Shear modulus, by material and method

Pb5Ge3O11 (P3): calculated: vdW-DF-cx 22.4 GPa; r²SCAN 22.9 GPa; PBEsol 21.1 GPa | lab: 23.91 GPa (trigonal, single crystal, 298 K, Hill average of single-crystal constants, adiabatic, resonance); 23.82 GPa (trigonal, single crystal, 298 K, Hill average of single-crystal constants, adiabatic, ultrasonic pulse)
β′-CuZn: calculated: LDA 39.1 GPa; r²SCAN 40.1 GPa; PBE 32.96 GPa | lab: 36.9 GPa (298 K, Hill average of single-crystal elastic constants, ultrasonic)
theta-CuAl2 (I4/mcm): calculated: LDA 45.6 GPa; r²SCAN 43.7 GPa; PBE 38.6 GPa | lab: 41.4 GPa (4.2 K, ultrasonic pulse-echo)
W (Im-3m): calculated: r²SCAN 160.1 GPa; PBEsol 157.2 GPa; PBE 148.9 GPa | lab: 160.6 GPa (293 K); 160 GPa (bcc, polycrystal); 152 GPa (bcc); 150 GPa (soft)
CoSb3 (Im-3): calculated: PBE 57.9 GPa; PBE0 70.7 GPa; LDA 66.5 GPa | lab: 61 GPa (skutterudite, 298 K, 99% dense); 60 GPa (skutterudite, 298 K, 99% dense); 57 GPa (skutterudite, 298 K, 95% dense)
SmAlO3 perovskite: calculated: PBE0 124 GPa; r²SCAN 125 GPa; HSE06 124 GPa | lab: 123 GPa (perovskite, isotropic aggregate)
Ho2O3 (Ia-3): calculated: r²SCAN 70 GPa; r2SCAN+rVV10 70 GPa | lab: 65.64 GPa (Mn2O3 type, polycrystal, 298 K, resonance); 65.5 GPa (extrapolated to zero porosity, at room temperature, by sonic resonance, on a polycrystal); 65.54 GPa (polycrystal, sonic resonance)
CaFeSi2O6 (C2/c): calculated: PBE0 48.1 GPa; r²SCAN 57 GPa; HSE06 47.7 GPa | lab: 61.8 GPa (Brillouin scattering); 61 GPa (hedenbergite)
rock-salt NaBr (Fm-3m): calculated: LDA 14.23 GPa; r²SCAN 13.66 GPa; PBE 11.27 GPa | lab: 11.6 GPa
C40 TaSi2: calculated: r²SCAN 157 GPa; PBE 143 GPa; PBEsol 152.2 GPa | lab: 151 GPa (295 K, resonant ultrasound spectroscopy)
Gd2Zr2O7 (Fd-3m): calculated: r²SCAN 95 GPa | lab: 92 GPa (ultrasonic pulse-echo)
body-centered tetragonal In: calculated: revPBE 4.12 GPa; PBEsol 4.54 GPa; r²SCAN 5.72 GPa | lab: 3.8 GPa (tetragonal)
Eu2O3 (C2/m): calculated: r²SCAN 53.6 GPa | lab: 58.4 GPa (polycrystal, sonic resonance)
Th (Fm-3m): calculated: r²SCAN 41.5 GPa | lab: 27.9 GPa (fcc); 27.6 GPa; 28.3 GPa (fcc, 298 K)
monticellite (CaMgSiO4) (Pnma): calculated: PBE 53.8 GPa; r²SCAN 59 GPa; HSE06 58.8 GPa | lab: 55.2 GPa (monticellite (olivine), single crystal, 298 K, isotropic average)
Ca3Ga2Ge3O12 garnet: calculated: PBEsol 75 GPa; r²SCAN 81 GPa | lab: 71 GPa (garnet, single crystal, average from measured elastic constants, Brillouin scattering)